{"formula": "AlPO4", "sg": "P2/c", "xc": "PBEsol", "volume per atom [A^3/atom]": 8.0, "experiment": "AlPO4 (P3221): volume = 12.88 Å³/atom (298 K, diffraction)"}
{"formula": "Ta8Cd", "sg": "#139", "xc": "MS0", "volume per atom [A^3/atom]": 17.8}
{"formula": "Ag3Te2", "sg": "#99", "xc": "MS1", "volume per atom [A^3/atom]": 24.3}
{"formula": "Sr4As2ClBr", "sg": "#10", "xc": "PET-MAD-S 1.6 (machine-learned potential)", "formation energy from the elements [eV/atom]": -1.94}
{"formula": "Zn2GaPN4", "sg": "I-4", "case": "+2% biaxial strain in the (001) plane", "xc": "HSE06", "lowest zone-center optical phonon frequency (negative if imaginary) [1/cm]": 175.9}
{"formula": "LiCuHfBr6", "sg": "#146", "xc": "PBEsol", "formation energy from the elements [eV/atom]": -1.32}
{"formula": "Ag3In", "sg": "#194", "case": "cell parameters taken from Pd3In", "xc": "HSEsol+SOC", "electronic DOS in a window of about ±0.2 eV centered on the Fermi energy [states/eV per atom]": 0.258}
{"formula": "Ga7AlAs7Bi", "sg": "R3m", "xc": "r2SCAN+D3(BJ)", "formation energy from the elements [eV/atom]": -0.38}
{"formula": "Ta2WNi", "sg": "#123", "xc": "MS0", "volume per atom [A^3/atom]": 15.3}
{"formula": "K3NaSe4O10", "sg": "#6", "case": "cell parameters taken from K3NaS4O10", "xc": "HSE06", "calculated E_g [eV]": 3.11}
{"formula": "SnCd4Se4Te", "sg": "R3m", "xc": "r2SCAN", "electronic DOS in a window of about ±0.2 eV centered on the Fermi energy [states/eV per atom]": 0.126}
{"formula": "Hf2GaC", "sg": "#194", "xc": "MACE-MPA-0 (machine-learned potential)", "K_0 [GPa]": 127}